DFT results

ZnSc2O4 (space group Fd-3m), (311) surface by r²SCAN => surface energy 1.5 J/m²
V2RhC(10-10) surface (space group No. 194) by r²SCAN => surface energy 2.4 J/m²
Zr4MoC4 (space group No. 87) by r²SCAN => magnetic moment 0.0 μB per atom
TaCoB2 (space group Pnma) by r²SCAN => density 11.56 g/cm³, energy above competing phases 18 meV/atom, cohesive energy 6.88 eV/atom, states at Fermi level 0.33 per eV per atom
LaNi4Si(130) surface (space group No. 65), NM calculation by r²SCAN => work function 3.9 eV
La2TcN3 (space group Immm), no spin by r²SCAN => shear modulus 77.6 GPa, Young's modulus 201 GPa
AgV2O6 (space group No. 2) by HSE => calculated least direct gap 2.56 eV, density 4.03 g/cm³, energy above competing phases 53 meV/atom
Co3Ga2Sn2 (space group No. 71), double counting: fixed, bands: r2scan, kelvin: 600 by r²SCAN+DMFT at 600 K with a fixed double counting, paramagnetic => paramagnet's gap by DMFT 0.0 eV, paramagnet's largest lasting local moment along one axis by DMFT 0.28 μB, largest instantaneous local moment along one axis by DMFT 1.37 μB
WAl6Ge (space group No. 200) by r²SCAN => volume 16 Å³ per atom
CoInSn (space group Pnma) by r²SCAN => density 8.36 g/cm³, energy above competing phases 84 meV/atom, cohesive energy 3.38 eV/atom, states at Fermi level 0.54 per eV per atom
SrLa4H10 (space group No. 166) by r²SCAN => density 4.69 g/cm³, energy above competing phases 10 meV/atom, cohesive energy 3.44 eV/atom, states at Fermi level 0.27 per eV per atom
Hf2Pt3Cu(112) surface (space group No. 99) by r²SCAN => surface energy 1.9 J/m²
TaPt2 (space group Cmcm) by r²SCAN => magnetic moment 0.0 μB per atom
InAlO3 (space group P63/mmc), gap: G0W0, wavelength: 589, thickness: 500 by r²SCAN => calculated Kane energy of the transition across the least direct gap 3.08 eV
Ba2B10O17 (space group P-1) by HSE => calculated least direct gap 7.72 eV
Ba4P2O(001) surface (space group No. 64) by r²SCAN => surface energy 0.5 J/m²
Rb2AsCl5 (space group No. 14) by HSE => calculated band gap 4.4 eV
SrCo3O6 (space group Cmcm) by r²SCAN (remark: the magnetic order is undecided) => largest atomic moment 0.25 μB, magnetisation 0.00 T, size of the spin polarisation at Fermi level 0.00 %, lead of parallel spins over the best other order -1 meV per magnetic atom
LiFeSi4O10 (space group No. 13) by r²SCAN+U (remark: the magnetic order is undecided) => magnetic moment 0.3 μB per atom
ordered AgI1.5Br0.5 (space group No. 2) by r²SCAN+rVV10 => bulk modulus 25 GPa
Mg2Ge3O8 (space group No. 12) by HSE => calculated band gap 5.3 eV
MgTe (space group No. 216) by r²SCAN+rVV10 => volume 33 Å³ per atom; vs experiment: MgTe (P63mc): volume = 32.42 Å³/atom (diffraction)
Nd2Th3 (space group No. 166) by r²SCAN (remark: 4f moments left out) => magnetic moment 0.0 μB per atom
BiInTe (space group No. 62), start: r²SCAN by GW (G0W0@r²SCAN) => calculated band gap 1.0 eV